First-principles data

1. GeSb₂SeTe₃ [No. 160], free-standing 2D crystal, layer count 1: rev-vdW-DF2 enthalpy of formation -0.07 eV per atom
2. NiPdGe₂ [No. 31]: optB86b-vdW (remark: doubtful: it includes the strain energy of another functional's geometry) enthalpy of formation -0.36 eV per atom
3. Hf2TiSnO8 [Cm]: MACE-MPA-0 (machine-learned potential) enthalpy of formation -3.07 eV per atom
4. ScIn2AlN4 [Cmmm]: PBE (remark: doubtful: the cell's symmetry or starting geometry may have kept it from a lower structure) enthalpy of formation -0.45 eV per atom
5. MnNi₂Cl₆ [No. 12], free-standing 2D crystal, layer count 1: rev-vdW-DF2 enthalpy of formation -0.84 eV per atom
6. Al₅GaAs₄Sb₂ [No. 1]: AM05 enthalpy of formation -0.29 eV per atom
7. Co3Ni [P4/mmm]: vdW-DF-cx enthalpy of formation 0.01 eV per atom
8. LuGa₃ [No. 221]: MACE-MPA-0 (machine-learned potential) enthalpy of formation -0.51 eV per atom [observed: formation enthalpy -209 kJ/mol (high-temperature direct synthesis calorimetry)]
9. ScInO₃ [No. 161]: PBEsol enthalpy of formation -2.62 eV per atom
10. AlCu [No. 166]: PET-OMAD-S (machine-learned potential) enthalpy of formation -0.14 eV per atom [observed: AlCu (C2/m): formation enthalpy -9.8 kcal/mol (298 K)]
11. cubic cesium lead bromide: PET-OMat-S+D3(BJ) (machine-learned potential) enthalpy of formation -1.54 eV per atom
12. CdZnSe₂ [No. 156]: PBEsol enthalpy of formation -0.58 eV per atom
13. InGaAl₂Sb₄ [No. 115]: PBE enthalpy of formation -0.15 eV per atom
14. YScAlN₃ [No. 12]: LDA (remark: doubtful: it includes the strain energy of another functional's geometry) enthalpy of formation -1.82 eV per atom
15. BaTiTe₃ [No. 194]: PBE enthalpy of formation -1.06 eV per atom
16. Si₅GeN₈ [No. 6]: r²SCAN (remark: doubtful: it includes the strain energy of another functional's geometry) enthalpy of formation -1.12 eV per atom
17. Mg₂CrMoO₈ [No. 38]: r²SCAN (remark: doubtful: it includes the strain energy of another functional's geometry) enthalpy of formation -2.38 eV per atom
18. K₃RbH₄ [No. 221]: PBEsol enthalpy of formation -0.20 eV per atom
19. Sn₂Sb₂SeTe₄ [No. 8]: PET-OMat-S (machine-learned potential) enthalpy of formation -0.20 eV per atom
20. Ti₂Ni₂SnSi [No. 31]: PET-OMat-S (machine-learned potential) enthalpy of formation -0.56 eV per atom
21. double perovskite Ba2ScTaO6 [Fm-3m]: PBE enthalpy of formation -3.17 eV per atom
22. ZrNbZn2 [Amm2]: PBE enthalpy of formation -0.07 eV per atom
23. Pb₂SnS₃ [No. 11]: PBE enthalpy of formation -0.51 eV per atom
24. HfZrNbN3 [P3m1]: MACE-MPA-0 (machine-learned potential) enthalpy of formation -1.53 eV per atom